Q: What does r²SCAN give for Sr2SiO4 (Fddd)?
A: The atomic volume is 15.1 Å³/atom.

Q: What does PBEsol give for a neutral vacant aluminum site in V5Al2C3 (R-3m) (pure-element reservoirs, 40-atom supercell)?
A: The E_f is 3.08 eV.

Task: estimate the HSEsol result for iron-site antimony (15-fold site) in Fe5Si3 (P63/mcm) (1 out of 20) (remark: doubtful).
Answer: net μ_spin per cell 39.77 μB

Task: estimate the r²SCAN+SOC result for the (010) face of HfRh6Al5 (Cmmm) (18.9-Å-thick slab).
Answer: calculated E_gap 0.00 eV

Task: estimate the optB88-vdW result for the (110) face of TiPt2Cu (P4/mmm) (11.4-Å-thick slab).
Answer: work function Φ 4.99 eV

Task: estimate the r²SCAN result for tungsten-site bismuth in tetragonal tungsten trioxide (P4/nmm) (12.5% Bi substitution).
Answer: cell length a 5.399 Å and doped-site bond distance d_avg, averaged over the 6 nearest neighbours 2.040 Å

Q: What does r²SCAN give for a (110)-oriented film of Sc2RuIr (~9 Å thick, outermost Ir replaced by Pt)?
A: The D(E) averaged from about 0.2 eV below to about 0.2 eV above EF is 0.632 states/eV per atom.

Task: estimate the HSE06 result for a (0001) film of HfPd3 (about 12 Å thick, with Ag for the outermost Pd).
Answer: work function Φ 4.81 eV

Task: estimate the r²SCAN result for scandium-site ytterbium in LiScAuAl (F-43m) (1 out of 8) (remark: 4f levels left out).
Answer: calculated widest DOS gap near the Fermi level EF 0.495 eV and calculated E_gap (HOMO-LUMO) 0.000 eV

Task: estimate the PBEsol result for the (10-10) surface of LaRhSn (P-62m) (19.3 Å film).
Answer: work function Φ 2.79 eV

Task: estimate the HISS result for SrMg3Cu (P21/m).
Answer: D(E) averaged from about 0.2 eV below to about 0.2 eV above EF 0.436 states/eV per atom

Experiment gives LuVO4 (I41/amd) a band gap of 3.76 eV (optical absorption).
Task: estimate the r²SCAN result for scheelite-type lutetium orthovanadate (I41/a).
Answer: calculated widest DOS gap near the Fermi level EF 2.916 eV and calculated E_gap (HOMO-LUMO) 2.916 eV

Task: estimate the SOGGA result for indium-site manganese (site 2 of 2) in diindium pentatelluride (In2Te5) (P1) (1 out of 8).
Answer: net μ_spin per cell 3.996 μB and maximum local spin moment 3.835 μB

Q: What does r²SCAN+D3(BJ)-ATM give for the (100) face of Hf2PdCu2 (P4/mbm) (6.8-Å-thick slab)?
A: The D(E) averaged from about 0.2 eV below to about 0.2 eV above EF is 0.822 states/eV per atom.

Q: What does r²SCAN give for a neutral Ga interstitial in GaAlPSb (P-4m2) (32-atom cell)?
A: The calculated widest DOS gap near the Fermi level EF is 0.536 eV and the calculated E_gap (HOMO-LUMO) is 0.000 eV.

Q: What does HISS give for the (11-20) face of AuCoO2 (R-3m) (7.2-Å-thick slab)?
A: The calculated E_gap is 1.03 eV.